ordered Ta0.5Nb0.5 in Fd-3m was studied in PBEsol+DMFT, where its maximum dynamically screened moment of a d shell in the paramagnetic state equals 0.129 Bohr magnetons and its max. instantaneous d moment equals 1.735 Bohr magnetons. Zn2SnTe2Se2 in P2 (at p = 4 GPa) was studied in HISS, where its calculated direct band gap equals 0.871 eV. Within rVV10, CoAsO4 in C2/m ((100) biaxial strain, ε = -1.2%) is found to have a V/N of 10.5 Å³/atom. Within DFT-PBEsol, AgCd2GaSe4 in I-42m is found to have a C33 of 66.99 GPa, a C44 of 23.41 GPa, an ω_max(Γ) of the simulation cell of 233.6 cm^-1, a Poisson's ratio νH in the Hill approximation of 0.362, a longitudinal wave speed cL in a polycrystal of 3.709 km s⁻¹ and a transverse wave speed cT in a polycrystalline solid of 1.725 km s⁻¹. C2I4S2 in P2_1/c was studied in mBEEF, where its directional harmonic mean hole mass ⟨1/mh*⟩⁻¹ equals 0.794 m₀. Within PET-MAD-S 1.6 (machine-learned potential), ordered CaS0.5Se0.5 in R-3m (+1.5% [0001] uniaxial strain, lateral dimensions fixed) is found to have a total energy per atom referenced to zero strain of 1.631 meV/atom and an applied uniaxial stress (σ > 0 for tension) of 1.419 GPa. Within OFR2, SrHN in I4mm is found to have a directional harmonic mean hole mass ⟨1/mh*⟩⁻¹ of 0.848 m₀. Within DFT (LDA), CaMnAs in P4/nmm is found to have a magnetic moment of 0.70 μB/atom. Ti3Zn2Sn in P4/mmm (lattice parameters set to Ti3Zn2Ga values) was studied in DFT-r2SCAN, where its mean NN distance equals 2.709 Å and its mean bond length between the Sn site and its 12 nearest neighbours equals 2.895 Å. Within MACE-MPA-0 (machine-learned potential), Zr3HfCN3 in I4mm is found to have a C44 of 136.2 GPa, a Poisson's ratio νH in the Hill approximation of 0.244, a longitudinal wave speed cL in a polycrystal of 7.348 km s⁻¹, a transverse wave speed cT in a polycrystalline solid of 4.277 km s⁻¹ and a ΘD (elastic) of 612.9 K. 1T-cobalt ditelluride was studied in DFT-PBEsol, where its product of resistivity and electron mean free path along the c direction equals 25.15 10⁻¹⁶ Ω m². Sr2ZnSbAs in Cmc21 was studied in DFT-PBEsol, where its V/N equals 29.0 Å³/atom. In the lab, WSSe (P3m1) shows a highest zone-centre phonon of 422 cm⁻¹ (film, 1 layer, 10 K, Raman). Within GFN1-xTB (tight binding), WSSe in R3m (+1.5% (0001) biaxial strain, out-of-plane dimension fixed) (remark: doubtful: it relaxed to a cell whose proportions differ from the given one's by over 8%; without LO-TO splitting) is found to have a highest Γ-point phonon frequency of 411 cm^-1. ordered TaGe0.25Si1.75 in P4mm was studied in DFT-PBEsol, where its C33 equals 416.2 GPa, its C44 equals 195.0 GPa, its Poisson's ratio νH in the Hill approximation equals 0.185, its longitudinal wave speed cL in a polycrystal equals 6.436 km s⁻¹, its transverse wave speed cT in a polycrystalline solid equals 4.001 km s⁻¹ and its ΘD (elastic) equals 537.6 K. Within DFT-PBEsol, Pb5C4Ge in I-4m2 (-0.5% biaxial strain in the (001) plane) is found to have a density of states N(E) averaged over approximately EF ± 0.2 eV of 0.154 states/eV per atom, a total energy per atom referenced to zero strain of 0.368 meV/atom and a half-trace of the in-plane stress tensor (compression negative) of -0.522 GPa. Within DFT-r2SCAN, Au2ZnSnSTe3 in Cm is found to have a V/N of 29.0 Å³/atom. Within DFT-r2SCAN, Zn4Sn3GeN8 in P1 is found to have a directional harmonic mean hole mass ⟨1/mh*⟩⁻¹ of 0.307 m₀, an ω_max(Γ) of the simulation cell of 706.5 cm^-1 and a ΔE_mix vs. Pna21 ZnGeN2 and Pna21 ZnSnN2 of 9.812 meV/atom. Within PET-MAD-S 1.6 (machine-learned potential), InGa2AlSb4 in P3m1 is found to have an E_form of -0.22 eV per atom. Within MACE-MPA-0 (machine-learned potential), HfVP in P-62m is found to have a K0 of 192 GPa. Within DFT-PBEsol, BiCuSeO in P4/nmm (at 3 GPa) is found to have a V/N of 16.4 Å³/atom. TiMo2 in Cmme was studied in OFR2, where its density of states N(E) averaged over approximately EF ± 0.2 eV equals 1.215 states/eV per atom. Within DFT-PBEsol, Li2YSbTe2Se2 in P2/m (remark: doubtful: the cell and its end members may not have kept one structure) is found to have a ΔE_mix vs. P2/m Li2YSbTe4 and P2/m Li2YSbSe4 of 45.44 meV/atom. Within vdW-DF-C09, hcp iridium in P6_3/mmc (remark: doubtful) is found to have an average vF of 5.282 10⁵ m/s. Within PET-OMat-S (machine-learned potential), Sc2MnAuC in P4/mmm (at 4 GPa) (remark: not the ground state; without LO-TO splitting) is found to have a highest Γ-point phonon frequency of 752 cm^-1. Within PET-OMAD-S (machine-learned potential), WGeSi in Fdd2 is found to have an E_form of -0.12 eV per atom. Within DFT-PBEsol, Ir4P4TeSe3 in R3 is found to have an εs of 21.2. Within BEEF-vdW, Li2ReBr4Cl2 in P-1 (remark: not the ground state) is found to have an E_form of -1.12 eV per atom. Within DFT-PBEsol, Sc6InN7 in R-3 is found to have a ΘD (elastic) of 794.3 K. Ti3RuCu4 in P4/mmm was studied in DFT-r2SCAN, where its density of states N(E) averaged over approximately EF ± 0.2 eV equals 0.406 states/eV per atom, its spin polarization near the Fermi level equals 3.40 % and its largest atomic spin magnetic moment equals 0.423 Bohr magnetons. LaAlCN2O2 in P3m1 was studied in DFT (LDA), where its effective mass of electrons equals 1.21 m₀. ordered Ge0.125Si0.875 in Cm was studied in DFT-r2SCAN, where its calculated direct band gap equals 1.085 eV. GaAlAsBi in P3m1 was studied in DFT-r2SCAN, where its E_form equals -0.22 eV per atom.